Simulation summary

Task: estimate the rVV10 result for W₃MoO₈ (P6̄m2, hexagonal) (remark: doubtful: the gap is so narrow that the bands may be inverted).
Answer: m_e* 0.68 m0

Task: estimate the LDA result for α-NiS (P63/mmc).
Answer: atomic volume 12.5 Å³ per atom
As measured, it has a volume of 13.71 Å³/atom (300 K, diffraction).

Q: What does PBE give for ZrZn₂Al (P4/mmm, tetragonal)?
A: The bulk modulus B_0 is 99 GPa.

Task: estimate the PBE result for InScSbI (P6̄m2, hexagonal).
Answer: electronic DOS in a window of about ±0.2 eV centered on the Fermi energy 0.858 states/eV per atom

Q: What does HSE06@PBE give for cubic AgNbO₃?
A: The calculated E_g^dir is 3.643 eV.
When AgNbO3 (Pbcm) is measured, the band gap is 2.8 eV (polycrystal, UV-vis absorption).

Q: What does r²SCAN give for MoSi2-type Hf₂Cu (+1.6% biaxial strain in the (001) plane)?
A: The atomic volume is 18.8 Å³ per atom.
In experiments on unstrained Hf2Cu (I4/mmm), the volume is 18.64 Å³/atom (diffraction).

Q: What does PET-OMat-S (machine-learned potential) give for RhCuAl2 (P4/mmm)?
A: The bulk modulus B_0 is 147 GPa.

Q: What does SevenNet-0 (machine-learned potential) give for Co₃PtNi₄Si₄ (Pm, monoclinic) (+2.4% shear strain between [010] and [100])?
A: The E_strain is 1.333 meV atom⁻¹ and the stress in shear is 1.557 GPa.

Task: estimate the LDA result for MnCoSi (Pnma) (remark: doubtful).
Answer: electronic DOS in a window of about ±0.4 eV centered on the Fermi energy 1.016 states/eV per atom

Task: estimate the rSCAN result for a nanosheet of NiSnO₂Cl₂ (+0.75% uniaxial strain along a shortest lattice vector) (remark: doubtful).
Answer: IP 4.79 eV

Task: estimate the r²SCAN result for TlCrO₂F₂ (P2₁/m, monoclinic).
Answer: maximum local spin moment 1.200 μB

Task: estimate the optB88-vdW result for HgZn₃S₃Se (P3m1, trigonal) (+3% uniaxial strain along [1-100]).
Answer: m_e* 0.12 m0

Task: estimate the PBEsol result for SrAg₂Ga (R3̄m, rhombohedral).
Answer: atomic volume 23.7 Å³ per atom

Task: estimate the PBE result for Sr₂RhO₄ (I4/mmm, tetragonal).
Answer: length of lattice vector a 3.926 angstrom, cell parameter along the c axis 12.75 angstrom, crystal density 5.782 g/cm3 and ⟨d_NN⟩ 2.132 angstrom
In the lab, Sr2RhO4 (I4/mmm) shows a = 3.85, c = 12.9 Å (K2NiF4 type, sample not phase-pure, X-ray diffraction).

Q: What does GLLB-SC give for Hg₃Zn₅S₈ (P3m1, trigonal)?
A: The m_e* is 0.14 m0.

Q: What does PBE give for a nanosheet of GeSSe (+1% biaxial strain in its plane)?
A: The ⟨d_NN⟩ is 2.505 angstrom, the distance between the outermost atomic planes is 2.891 angstrom, the shortest bond length from Ge to its first coordination sphere is 2.477 angstrom and the distance from Ge to its farthest first-shell neighbor is 2.560 angstrom.

Task: estimate the PBE+D3(BJ) result for BiSbS₃ (C2, monoclinic) (remark: doubtful: it relaxed to a cell whose proportions differ from the given one's by over 8%).
Answer: harmonic average of the effective mass of holes over crystal directions 0.616 m0

Task: estimate the r²SCAN result for ZnTiO₃ (Imma, orthorhombic).
Answer: calculated E_g^dir 2.494 eV
Experimentally, ZnTiO3 (R-3) has a band gap of 3.1 eV.

Task: estimate the SCAN result for HfSi₂ (P6/mmm, hexagonal).
Answer: electronic DOS in a window of about ±0.2 eV centered on the Fermi energy 0.494 states/eV per atom, average v_F 7.953 10⁵ m/s and E − E(Cmcm) 453.0 meV atom⁻¹

Q: What does PBEsol give for TaZrC (P3m1, trigonal)?
A: The electronic DOS in a window of about ±0.2 eV centered on the Fermi energy is 0.968 states/eV per atom and the average v_F is 2.892 10⁵ m/s.

Task: estimate the PBEsol result for MoCo₂ (Fd3̄m, cubic) (remark: doubtful).
Answer: atomic volume 11.6 Å³ per atom

Q: What does WC give for Mn₃NiZn₄ (Cmmm, orthorhombic)?
A: The atomic volume is 12.5 Å³ per atom.

Task: estimate the GFN1-xTB (tight binding) result for WMoS₃Se (P3m1, trigonal) (at 3 GPa).
Answer: calculated electronic band gap 1.27 eV

Q: What does SevenNet-l3i5 (machine-learned potential) give for Cu₆AlGe (Pmm2, orthorhombic)?
A: The softest optical mode frequency at q = 0 (negative if unstable) is 87.09 1/cm.